Calculated properties

PBEsol gives P substituting for Te (site 1 of 2) in Pd13Te3 [Fd-3m] (1 in 6) a substitution energy E_sub of -0.86 eV.
LDA predicts that a neutral In vacancy in Ba3InS4Cl [I4/mcm] (36-atom cell) has a net spin magnetic moment per cell of 1 μB and a highest spin magnetic moment among all atomic sites of 0.401 μB.
r²SCAN+rVV10 gives the (010) face of Li₃SbNi₂O₆ [#12] (4.5 Å slab) a highest spin magnetic moment among all atomic sites of 1.574 μB.
r²SCAN predicts that VIr₃ [#221] has a mean atomic volume of 13.8 Å^3/atom. As measured, it has a volume of 13.85 Å³/atom (diffraction).
vdW-DF-cx predicts that the Cu(Co) defect in TaCoAl₅ [#123] (1 in every 4 substituted) has a density of electronic states g(E) within roughly 0.4 eV on either side of the Fermi level of 0.482 states/eV per atom.
r²SCAN gives Sr₂Pt₄NiSi₃ [#115] a density of electronic states g(E) within roughly 0.4 eV on either side of the Fermi level of 0.640 states/eV per atom.
r²SCAN gives the V(Al)× defect (5-fold site) in La₂Zn₄GaAl₃ [#115] (periodic cell with 30 atoms) a mean radial displacement of the defect's first coordination shell (positive outward) of -0.205 Å and a largest displacement magnitude among host-lattice atoms of 0.256 Å.
AM05 predicts that the (110) face of SrMoF₆ [#87] (4.3 Å slab) has a spin polarization near E_F of 100 % and a highest spin magnetic moment among all atomic sites of 1.554 μB.
TM gives the (10-10) surface of WRu5 [P-62m] (12.2 Å film) (remark: doubtful: it includes the strain energy of another functional's geometry) an E_surf of 3.88 J m⁻².
HSE06 predicts that the V(Ti)× defect in Zr₂TiNbN₄ [#99] (32-atom supercell, referenced to the pure elements) (remark: doubtful: it includes the strain energy of another functional's geometry) has a ΔE_f of 2.41 eV.
r²SCAN+SOC gives the (101) face of Mg₂Pd [#140] (8.4 Å slab) a workfunction of 3.82 eV.
r²SCAN gives a (100) film of WPt2Ni (about 10 Å thick ({110} on the underlying tetragonal axes), with Co for the outermost Ni) (remark: doubtful) a workfunction of 5.24 eV.
r²SCAN gives Sb substituting for Cd (site 1 of 2) in Cd3ZnTe4 [I-42m] (1 in 12) an a-axis length of 6.555 Å, a cell parameter along the c axis of 12.67 Å, a mean dopant-site bond length (CN = 4) of 3.037 Å and a per-atom volume change ΔV/V_0 of 1.719 %.
optB88-vdW gives a film, in (111) orientation, of SrTl₃ (thickness ≈ 8 Å) a workfunction of 3.58 eV.
PET-OMat-S (machine-learned potential) predicts that the Mo(Fe) defect in Zr₂Nb₃Fe [#166] (1 in every 4 substituted) has a substitution energy E_sub of 0.05 eV.
optB88-vdW predicts that Zn substituting for Au (site 4 of 4) in Ba2Au5As3 [C222] (1 in 15) (remark: doubtful: it includes the strain energy of another functional's geometry) has a substitution energy E_sub of -0.16 eV.